Simulation summary

We ran r²SCAN+U on NiHfF6 [R-3] (remark: without LO-TO splitting) and found that its highest Γ-point phonon frequency is 655 1/cm.
When CoSb2O3Br2 [P-1, no. 2] is calculated with r²SCAN+U+rVV10 (remark: without LO-TO splitting), the highest Γ-point phonon frequency is 674 1/cm.
When Zn2V3O8 [R-3m, no. 166] is calculated with r²SCAN+U (remark: has imaginary modes; without LO-TO splitting), the highest Γ-point phonon frequency is 719 1/cm.
We ran r²SCAN+U on tetragonal perovskite PbVO3 (remark: without LO-TO splitting) and found that its highest Γ-point phonon frequency is 890 1/cm. When it is measured, the highest zone-centre phonon is 874 cm⁻¹ (single crystal, polarized Raman at room temperature).